Simulation summary

crystal & symmetry & method & atomic volume [Å3/atom] & experimental value \\
\hline
Y2IrI2 & P-3m1 & r2SCAN+rVV10 & 31 & - \\
W$_2$LiNaN$_2$F$_8$ & P$\bar{4}$, tetragonal & DFT (r2SCAN) & 15 & - \\
Ta2NbN3S3 & P-1 & DFT (r2SCAN) & 18 & - \\
K$_3$HTe & Pm$\bar{3}$m, cubic & vdW-DF3-opt2 & 29 & - \\
Ho2Mo2C3 & C2/m & DFT (r2SCAN) & 15 & volume = 14.50 Å³/atom (diffraction) \\
NaAlTe$_2$ (sodium aluminum telluride) & I4/mcm, tetragonal & DFT (r2SCAN) & 29 & - \\
RbNb3O8 & Cmcm & r2SCAN+rVV10 & 15 & - \\
RuAsP & P2/m, monoclinic & r2SCAN+rVV10 & 16 & - \\
lithium molybdate(IV) & C2/m, monoclinic & r2SCAN+U & 9 & - \\
Li2MoO3(TeO3) & R3 & DFT (r2SCAN) & 12 & Li2MoO3(TeO3) (P21/c): volume = 12.17 Å³/atom (293 K, diffraction) \\
rock-salt TaC & Fm-3m & DFT (r2SCAN) & 11 & volume = 11.04 Å³/atom (diffraction) \\
TiS$_2$C$_2$N$_2$Cl$_2$ & P$\bar{1}$, triclinic & r2SCAN+rVV10 & 20 & - \\
RhYGeH & P$\bar{6}$m2, hexagonal & DFT (r2SCAN) & 15 & - \\
Mg-Rh-Al compound MgRh$_4$Al$_3$ & Im$\bar{3}$m, cubic & DFT (r2SCAN) & 13 & - \\
Hg$_3$Te$_2$Cl$_2$ & I2$_1$3, cubic & r2SCAN+rVV10 & 29 & volume = 29.01 Å³/atom (diffraction) \\
CsS$_2$O$_4$ & P2$_1$/c, monoclinic & DFT (r2SCAN) & 20 & - \\
LiYbAlF$_6$ (lithium ytterbium aluminum fluoride) & P$\bar{3}$1c, trigonal & DFT (r2SCAN) & 12 & - \\
Lu-Pd-In compound LuPdIn & P$\bar{6}$2m, hexagonal & DFT (r2SCAN) & 21 & - \\
CsSb$_2$Br$_7$ & Fmm2, orthorhombic & r2SCAN+rVV10 & 36 & - \\
HgPbSeCl$_2$ & Cmcm, orthorhombic & DFT (r2SCAN) & 27 & - \\
PdAg2Cd & P4/mmm & DFT (r2SCAN) & 17 & - \\
Cs$_2$LiAlH$_6$ (cesium lithium aluminum hydride) & Fm$\bar{3}$m, cubic & r2SCAN+rVV10 & 15 & - \\
La$_3$Ru$_2$Ge$_3$ (lanthanum ruthenium germanide) & Cmcm, orthorhombic & DFT (r2SCAN) & 23 & - \\
KAcZr$_2$O$_6$ (potassium actinium zirconium oxide) & Cm, monoclinic & DFT (r2SCAN) & 14 & - \\